Calculated properties

In the lab, CaTe (Fm-3m) shows a density of 4.33 g/cm³ (B1) and a = 6.345 Å (rocksalt). According to PBEsol, rock-salt CaTe (space group Fm-3m) has a D_calc of 4.472 g/cc, an average nearest-neighbor distance ⟨dNN⟩ of 3.146 Å, a lattice constant a of 6.292 Å and a ⟨dNN⟩ (Te site, 6-fold coordination) of 3.146 Å. As measured, Li2Se (Fm-3m) has a density of 2.83 g/cm³ (fluorite, X-ray) and a = 6.017 Å (295 K). At the PBEsol level, antifluorite Li2Se shows a D_calc of 2.933 g/cc, an average nearest-neighbor distance ⟨dNN⟩ of 2.575 Å, a lattice constant a of 5.947 Å and a ⟨dNN⟩ (Se site, 8-fold coordination) of 2.575 Å. Experiment gives unstrained ZnTe (zincblende, F-43m) a density of 5.65 g/cm³ (300 K). According to PBEsol, zinc-blende ZnTe (-0.8% biaxial strain in the (001) plane) has a D_calc of 5.785 g/cc, an average nearest-neighbor distance ⟨dNN⟩ of 2.620 Å, a shortest Te nearest-neighbour distance of 2.620 Å, a distance from Te to its farthest first-shell neighbor of 2.620 Å and a strain along the (001) plane normal of 0.942 %. According to PBEsol, Al2 Ga1 N2 P1 (space group P3m1) has a D_calc of 3.713 g/cc, an average nearest-neighbor distance ⟨dNN⟩ of 1.991 Å, a lattice constant a of 3.335 Å, a c-axis lattice parameter of 8.478 Å and a ⟨dNN⟩ (N site, 4-fold coordination) of 1.988 Å. As measured, C1 Mg2 (Fm-3m) has a density of 2.503 g/cm³ (cubic). According to PBEsol, C1 Mg2 (space group Fm-3m) has a D_calc of 2.528 g/cc, an average nearest-neighbor distance ⟨dNN⟩ of 2.347 Å, a lattice constant a of 5.421 Å and a ⟨dNN⟩ (Mg site, 4-fold coordination) of 2.347 Å. In experiments on LiGaSe2 (I-42d), a = 5.861, c = 10.728 Å (powder X-ray diffraction). In experiments on LiGaSe2 (Pna21), the density is 4.24 g/cm³ (single crystal, calculated from X-ray cell). According to PBEsol, chalcopyrite LiGaSe2 has a D_calc of 4.226 g/cc, an average nearest-neighbor distance ⟨dNN⟩ of 2.441 Å, a lattice constant a of 5.848 Å, a c-axis lattice parameter of 10.78 Å and a ⟨dNN⟩ (Li site, 4-fold coordination) of 2.526 Å. At the PBEsol level, CdZnS2 (space group P3m1) shows a D_calc of 4.580 g/cc, an average nearest-neighbor distance ⟨dNN⟩ of 2.373 Å, a lattice constant a of 3.938 Å, a c-axis lattice parameter of 6.532 Å and a ⟨dNN⟩ (Cd site, 4-fold coordination) of 2.492 Å. In the lab, unstrained AlP (F-43m) shows a density of 2.42 g/cm³. According to PBEsol, zinc-blende AlP (space group F-43m) (-4.5% biaxial strain in the (001) plane) has a D_calc of 2.474 g/cc, an average nearest-neighbor distance ⟨dNN⟩ of 2.333 Å, a shortest Al nearest-neighbour distance of 2.333 Å, a distance from Al to its farthest first-shell neighbor of 2.333 Å and a strain along the (001) plane normal of 4.406 %. At the PBEsol level, HgZnTe2 (space group P3m1) shows a D_calc of 6.938 g/cc, an average nearest-neighbor distance ⟨dNN⟩ of 2.685 Å, a lattice constant a of 4.434 Å, a c-axis lattice parameter of 7.326 Å and a ⟨dNN⟩ (Te site, 4-fold coordination) of 2.729 Å. At the PBEsol level, NaAg2 (space group Fd-3m) (+1.5% biaxial strain in the (001) plane) shows a D_calc of 6.460 g/cc, an average nearest-neighbor distance ⟨dNN⟩ of 2.925 Å, a shortest Na nearest-neighbour distance of 3.223 Å, a distance from Na to its farthest first-shell neighbor of 3.417 Å and a strain along the (001) plane normal of -1.543 %. Experiment gives unstrained TaC (Fm-3m) a density of 14.4 g/cm³ (X-ray). At the PBEsol level, rock-salt TaC (space group Fm-3m) (+1.6% biaxial strain in the (001) plane) shows a D_calc of 14.26 g/cc, an average nearest-neighbor distance ⟨dNN⟩ of 2.208 Å, a shortest C nearest-neighbour distance of 2.208 Å, a distance from C to its farthest first-shell neighbor of 2.255 Å and a strain along the (001) plane normal of -0.526 %. According to PBEsol, CdHgS2 (space group P3m1) has a D_calc of 6.220 g/cc, an average nearest-neighbor distance ⟨dNN⟩ of 2.534 Å, a lattice constant a of 4.150 Å, a c-axis lattice parameter of 6.751 Å and a ⟨dNN⟩ (S site, 4-fold coordination) of 2.538 Å. According to PBEsol, Ni3 P2 Sn2 (space group R-3m) has a D_calc of 7.450 g/cc, an average nearest-neighbor distance ⟨dNN⟩ of 2.342 Å, a lattice constant a of 5.225 Å, a c-axis lattice parameter of 13.45 Å and a ⟨dNN⟩ (P site, 3-fold coordination) of 2.216 Å. Measurements on Na1 S2 Ti1 (R-3m) find a = 3.469, c = 20.58 Å (diffraction). At the PBEsol level, Na1 S2 Ti1 (space group R-3m) shows a D_calc of 3.206 g/cc, an average nearest-neighbor distance ⟨dNN⟩ of 2.539 Å, a lattice constant a of 3.472 Å, a c-axis lattice parameter of 20.09 Å and a ⟨dNN⟩ (Ti site, 6-fold coordination) of 2.459 Å. According to PBEsol, Be1 Mg1 Se2 (space group P3m1) has a D_calc of 3.723 g/cc, an average nearest-neighbor distance ⟨dNN⟩ of 2.312 Å, a lattice constant a of 3.879 Å, a c-axis lattice parameter of 6.547 Å and a ⟨dNN⟩ (Be site, 4-fold coordination) of 2.308 Å. Experiment gives unstrained ZnSe (zincblende, F-43m) a density of 5.27 g/cm³. At the PBEsol level, zinc-blende ZnSe (space group F-43m) (-1.6% uniaxial strain along [001]) shows a D_calc of 5.394 g/cc, an average nearest-neighbor distance ⟨dNN⟩ of 2.435 Å, a shortest Zn nearest-neighbour distance of 2.435 Å, a distance from Zn to its farthest first-shell neighbor of 2.435 Å and an average strain perpendicular to the loading direction of 0.610 %.